Computed values

InGaNSb (R3m), -2.4% uniaxial strain parallel to [0001] by DFT (r2SCAN) -> theoretical band gap E$_{g}$ 0.00 eV
ordered In<sub>0.2</sub>Ga<sub>0.2</sub>Al<sub>0.6</sub>P (Imm2), under biaxial strain of +2.4% in the (010) plane, other dimensions fixed by DFT (r2SCAN) -> theoretical band gap E$_{g}$ 1.65 eV
SnSiO4 (Pc), +4.5% biaxial strain in the (001) plane by HSE06@PBE -> theoretical band gap E$_{g}$ 4.98 eV
PbSiC$_{2}$ (P3m1) by GW (G0W0 from PBEsol) -> theoretical band gap E$_{g}$ 1.19 eV
fluorite cadmium difluoride (Fm$\bar{3}$m), -4.5% uniaxial strain parallel to [110] by vdW-DF-C09 -> theoretical band gap E$_{g}$ 2.92 eV [experiment: unstrained CdF2 (Fm-3m): band gap = 8.0 eV (approximate value)]
NaSbO3 (P4/mbm) by HSE06@PBE -> theoretical band gap E$_{g}$ 2.03 eV [experiment: NaSbO3 (ilmenite, R-3): band gap = 3.6 eV]
CdSnSb2 (R3m), -4.5% biaxial strain in the (0001) plane, other dimensions held by DFT-PBE -> theoretical band gap E$_{g}$ 0.00 eV
InAlAsSb (Pmm2) by HSE06+D3(BJ) -> theoretical band gap E$_{g}$ 0.89 eV
SnGeSi$_{2}$O$_{8}$ (C2) by HSE06@PBE -> theoretical band gap E$_{g}$ 5.13 eV
In2GaAlSbAs3 (Cm), -4.5% uniaxial strain along [100] by r2SCAN+D3(BJ) -> theoretical band gap E$_{g}$ 0.31 eV
zinc-blende cadmium monosulfide, at 2 GPa by PBE0 -> theoretical band gap E$_{g}$ 2.69 eV [experiment: CdS (sphalerite, F-43m) at ambient pressure: band gap = 2.42 eV (298 K)]
Se (Pmma), -3% biaxial strain in the (001) plane by DFT (LDA) -> theoretical band gap E$_{g}$ 0.00 eV [experiment: unstrained Se (P3121): band gap = 1.75 eV (300 K)]
Co$_{2}$NiCu$_{2}$ (Imm2), -0.5% biaxial strain parallel to (010) by DFT-PBEsol -> theoretical band gap E$_{g}$ 0.00 eV
NbW$_{6}$ (Fmmm), -2% uniaxial strain parallel to [100] by DFT-PBEsol -> theoretical band gap E$_{g}$ 0.00 eV
WMo$_{2}$S$_{6}$ (P3m1), -2% uniaxial strain parallel to [11$\bar{2}$0] by DFT-PBEsol -> theoretical band gap E$_{g}$ 0.77 eV
Co$_{7}$Ni (Pmm2), -0.75% biaxial strain parallel to (001) by WC -> theoretical band gap E$_{g}$ 0.00 eV
Pt$_{3}$Se$_{4}$Te$_{2}$ (P$\bar{3}$m1), +0.75% biaxial strain parallel to (0001) by PBE+D3(BJ) -> theoretical band gap E$_{g}$ 0.00 eV
WMo3S8 (Imm2) by vdW-DF-cx -> theoretical band gap E$_{g}$ 0.77 eV
Cs$_{4}$HfSnCl$_{12}$ (R$\bar{3}$m), +3% (10$\bar{1}$0) biaxial strain, out-of-plane dimension fixed by HSE06@PBE -> theoretical band gap E$_{g}$ 4.37 eV
Ge$_{4}$SSe$_{3}$ (Pmm2), at 1.5 GPa by DFT (r2SCAN) -> theoretical band gap E$_{g}$ 0.41 eV [experiment: GeS0.25Se0.75 (alloy, Pnma): band gap = 1.27 eV (nanostructure, diffuse reflectance)]
wurtzite magnesium monosulfide (P6$_{3}$mc), -0.8% biaxial strain parallel to (0001) by DFT (LDA) -> theoretical band gap E$_{g}$ 3.29 eV
Ti$_{3}$V$_{2}$N$_{5}$ (R$\bar{3}$m), at 15 GPa by AM05 -> theoretical band gap E$_{g}$ 0.00 eV
chalcopyrite AgGaSe2 (I-42d) by revTPSS -> theoretical band gap E$_{g}$ 0.44 eV [experiment: band gap = 1.8 eV (chalcopyrite, 298 K, direct)]
Au5Ag6Al3 (P3m1) by DFT-PBEsol -> theoretical band gap E$_{g}$ 0.00 eV
CuAu-ordered Ga$_{2}$PAs, -0.8% biaxial strain parallel to (001) by DFT-PBE -> theoretical band gap E$_{g}$ 0.85 eV [experiment: unstrained Ga2PAs (alloy, F-43m): band gap = 2.0 eV (300 K)]
HfWTaC$_{3}$ (P3m1) by DFT-PBEsol -> theoretical band gap E$_{g}$ 0.00 eV
PtAg$_{2}$ (I4/mmm) by LDA (VWN) -> theoretical band gap E$_{g}$ 0.00 eV
AgBiF4 (R-3m), on the lattice of NaBiF4 by PBE+D3 -> theoretical band gap E$_{g}$ 2.42 eV
TiNiSi$_{2}$ (P4/mmm), +0.8% uniaxial strain parallel to [001] by DFT-PBE -> theoretical band gap E$_{g}$ 0.00 eV
titanium(IV) oxide-II (Pbcn) by DFT-PBE -> theoretical band gap E$_{g}$ 2.58 eV [experiment: TiO2 (Pbcn): optical gap = 3.18 eV (nanostructure, roughly, taken as an indirect gap, at an unstated temperature, by EELS and diffuse reflectance, on a nanocrystalline powder)]
SnSi$_{7}$ (P$\bar{4}$3m), +1% biaxial strain parallel to (001) by DFT (LDA) (remark: doubtful: the gap is so narrow that the bands may be crossed or inverted) -> theoretical band gap E$_{g}$ 0.08 eV
KLi4NbO5 (P-1) by HSE06@PBE -> theoretical band gap E$_{g}$ 6.05 eV